Compound; Space group; Case; experiment; Theory; Remark; Result
alpha-aluminum trifluoride; -; -; volume = 10.92 Å³/atom (diffraction); r2SCAN; -; volume 11 Å³ per atom
wurtzite GaN; P63mc; interstitial F; -; the study of a defect in HSE06 (with r²SCAN's lattice and size correction); -; "defect's donor level by HSE06, below the conduction-band bottom 2.52 eV; defect's acceptor level by HSE06, above the valence-band top 0.68 eV; defect's deepest level by HSE06, from the nearer band edge 0.68 eV"
Y2Pt3Cu; P63/mmc; (20-23) surface; -; r2SCAN; -; surface energy 1.6 J/m²
TiHf2O6(110); P4_2/mnm, No. 136; -; -; r2SCAN; -; surface energy 0.9 J/m²
MoSi(110); P4/nmm, No. 129; -; -; PBEsol; -; work function 4.6 eV
V3TaC2(001); Imma, No. 74; -; -; r²SCAN+rVV10; -; work function 3.7 eV
Sn3Ca9O2(01-12); P-3m1, No. 164; -; -; r2SCAN; on (01−12), N next to Ca, H to Ca and O; "barrier to splitting adsorbed NH3 in r2SCAN 0.49 eV; transition-state energy for splitting NH3 in r2SCAN -0.394 eV"
HfPtGe; Pnma; (101) surface; -; PBEsol; -; work function 4.1 eV
W2NCl9; P21/c; interstitial Ca; -; the study of a defect (r²SCAN+rVV10, against HSE06's band edges, with one trapped carrier's self-interaction removed); -; "defect's formation energy in mid-gap, under the growth that favours it -0.51 eV; interstitial's formation energy in mid-gap, from its element -7.03 eV"
Rh2Ni3; Immm, No. 71; -; -; r2SCAN; -; magnetic moment 0.9 μB per atom
Rh2SnAs; P21/c; -; -; r2SCAN; -; "density 9.83 g/cm³; energy above competing phases -62 meV/atom; cohesive energy 4.83 eV/atom; states at Fermi level 0.18 per eV per atom"
VTi4Ge3; P-31m, No. 162; -; -; PBEsol; -; mean energy of a set of vacancies 2.46 eV